HSE06 predicts that monoclinic Ba$_{2}$AcNbO$_{6}$ [#14] has a computed direct gap E$_{g}$^dir of 4.74 eV.
HSE06 predicts that cubic Rb$_{2}$LiScBr$_{6}$ [#225] has a computed direct gap E$_{g}$^dir of 4.36 eV.
HSE06 predicts that monoclinic KMo$_{2}$Cl$_{7}$ [#5] has a computed direct gap E$_{g}$^dir of 3.23 eV.
r²SCAN predicts that monoclinic Cs$_{2}$KOF [#12] has a computed direct gap E$_{g}$^dir of 2.03 eV.
PBE predicts that monoclinic sodium heptafluoroniobate(V) [#5] has a computed direct gap E$_{g}$^dir of 4.41 eV.
r2SCAN+rVV10 predicts that trigonal Bi$_{2}$TeSe$_{2}$ [#164] has a computed direct gap E$_{g}$^dir of 1.16 eV. When Bi2TeSe2 (alloy, R-3m) is measured, the band gap is 0.25 eV (ARPES at 10-80 K).
r2SCAN+U predicts that tetragonal KCuNiF$_{6}$ [#131] has a computed direct gap E$_{g}$^dir of 0.94 eV.
HSE06 gives HgAuSCl [Pbcm] a computed direct gap E$_{g}$^dir of 3.00 eV.
HSE06 predicts that tetragonal thorium(IV) silicate [#88] has a computed direct gap E$_{g}$^dir of 6.88 eV and a ρ of 7.50 g/cc. Experiment gives ThSiO4 (tetragonal, I41/amd) a density of 6.7 g/cm³ (298 K).
HSE06 gives rhombohedral Ra$_{2}$TiPoO$_{6}$ [#160] a computed direct gap E$_{g}$^dir of 3.84 eV.
HSE06 predicts that monoclinic CuNi(TeO$_{3}$)$_{2}$ [#11] has a computed direct gap E$_{g}$^dir of 2.71 eV and a ρ of 6.54 g/cc.
r2SCAN+rVV10 predicts that anti-Ruddlesden-Popper Ba$_{4}$Sb$_{2}$O [#139] has a computed direct gap E$_{g}$^dir of 0.91 eV.
PBE gives cubic Rb$_{2}$NaYF$_{6}$ [#225] a computed direct gap E$_{g}$^dir of 6.49 eV.
PBE gives ullmannite-type BiIrSe a computed direct gap E$_{g}$^dir of 0.94 eV.
HSE06 gives SiO2 [I213] a computed direct gap E$_{g}$^dir of 7.65 eV. Measurements on SiO2 (P42/mnm) find an optical gap of 8.75 eV (single crystal, 290 K, optical absorption threshold).
r2SCAN+U predicts that triclinic Cs$_{2}$Ag$_{2}$Cr$_{3}$O$_{11}$ [#1] has a computed direct gap E$_{g}$^dir of 1.55 eV.
HSE06 predicts that monoclinic Li$_{2}$Al$_{2}$SeS$_{3}$ [#7] has a computed direct gap E$_{g}$^dir of 5.02 eV.
HSE06 predicts that elpasolite caesium lithium yttrium chloride has a computed direct gap E$_{g}$^dir of 6.33 eV. When it is measured, the band gap is 7.5 eV (estimate from optical spectroscopy).
HSE06 predicts that triclinic Li$_{2}$Zn(CO$_{3}$)$_{2}$ [#2] has a computed direct gap E$_{g}$^dir of 7.07 eV.
r²SCAN predicts that Na2B2TeO7 [C2/c] has a computed direct gap E$_{g}$^dir of 3.70 eV.
HSE06 predicts that distorted antiperovskite Ca$_{3}$AsN has a computed direct gap E$_{g}$^dir of 1.68 eV.
HSE06 predicts that monoclinic lithium cesium tungstate [#8] has a computed direct gap E$_{g}$^dir of 6.25 eV.
HSE06 gives Cs2AgPS4 [Fddd] a computed direct gap E$_{g}$^dir of 3.68 eV.
HSE06 predicts that AlNaKF5 [P4/mmm, No. 123] has a computed direct gap E$_{g}$^dir of 8.57 eV.